Compound  Symmetry  Theory  Remark  Refractive index  Birefringence  experiment
wolframite-type MnMoO4  P2/c  PBE+U  of the electrons alone, at long wavelengths  2.39  0.252  MnMoO4 (C2/m): refractive index = 2.11 (mean index, strongly birefringent)
2H-MoSe2  P63/mmc  PBE0  of the electrons alone, at long wavelengths  3.24  1.66  refractive index = 4.83 (2H, at 750 nm, Kramers-Kronig reflectivity), size of the birefringence = 1.44 (layered, uniaxial, at 1550 nm, optically negative, spectroscopic ellipsometry)
CdO  Fm-3m  hybrid DFT (HSE06)  of the electrons alone, at long wavelengths  2.28  0.000  refractive index = 2.49 (at 671 nm, lithium light)
tausonite (SrTiO₃)  -  PBE+D3  of the electrons alone, at long wavelengths  2.50  0.000  refractive index = 2.402 (at 600 nm, minimum deviation in a prism); SrTiO3 (phase not stated): size of the birefringence = 0.001 (single crystal, 99% 18O-substituted, ferroelectric, approximate low-temperature maximum, zero field, rotating analyzer)
tetragonal BaO₂  I4/mmm  r2SCAN+D3  of the electrons alone, at long wavelengths  1.84  0.0733  refractive index = 1.775 (at 589 nm, middle principal value)
monoclinic Al₂Mo₃O₁₂  -  hybrid DFT (HSE06)  of the electrons alone, at long wavelengths  1.70  0.0199  -
Y3Ga5O12  Ia-3d  HSE06+D3  of the electrons alone, at long wavelengths  1.91  0.000  refractive index = 1.93 (single crystal, at 633 nm)
KF  Fm3̄m  BLYP  of the electrons alone, at long wavelengths  1.39  0.000  refractive index = 1.363 (cubic, at 589 nm, 298 K)
cubic GeTe  -  RPBE  of the electrons alone, at long wavelengths  8.31  0.000  GeTe (R3m): refractive index = 6 (polycrystal, 298 K, zero-frequency limit, electronic part only)